First-principles data

According to CHGNet 0.3.0 (machine-learned potential), a sheet of In2SeS (remark: without LO-TO splitting) has a highest zone-center phonon of 195 cm⁻¹.
At the LDA level, Mg2STe (P3m1) (remark: without LO-TO splitting) shows a highest zone-center phonon of 353 cm⁻¹.
At the PBEsol level, Ge3N4 (germanium nitride) (P31c) (remark: without LO-TO splitting) shows a highest zone-center phonon of 876 cm⁻¹. In experiments on Ge3N4 (Fd-3m), the highest zone-centre phonon is 856 cm⁻¹ (powder, Raman spectroscopy).
According to PET-OMat-S (machine-learned potential), TaNbP2 (Imm2) ((010) plane strained biaxially by +1%, remaining dimensions unchanged) (remark: without LO-TO splitting) has a highest zone-center phonon of 374 cm⁻¹.
At the PBEsol level, AuNi2 (I4/mmm) (remark: without LO-TO splitting) shows a highest zone-center phonon of 236 cm⁻¹.
According to PBE, Al2AsSb (P-4m2) (remark: without LO-TO splitting) has a highest zone-center phonon of 348 cm⁻¹.
At the revPBE level, cubic lithium bismuthide (uniaxially strained by -2.25% along [111]) (remark: without LO-TO splitting) shows a highest zone-center phonon of 326 cm⁻¹.
According to PBEsol, CoAl3 (Pm-3m) (uniaxially strained by +2.4% along [111]) (remark: without LO-TO splitting) has a highest zone-center phonon of 422 cm⁻¹.
According to PET-OMat-S (machine-learned potential), Ga5PAs4 (I-4) (remark: without LO-TO splitting) has a highest zone-center phonon of 332 cm⁻¹.
At the PET-MAD-S 1.6 (machine-learned potential) level, W2Mo (P-3m1) (+1.5% biaxial strain in the (0001) plane, other dimensions held) (remark: without LO-TO splitting) shows a highest zone-center phonon of 189 cm⁻¹.
At the PET-MAD-S 1.6 (machine-learned potential) level, zincblende iron mononitride (under biaxial strain of -1.2% in the (001) plane) (remark: without LO-TO splitting) shows a highest zone-center phonon of 676 cm⁻¹.
At the PET-OMat-S (machine-learned potential) level, Ta4NbC5 (R-3m) (remark: without LO-TO splitting) shows a highest zone-center phonon of 638 cm⁻¹.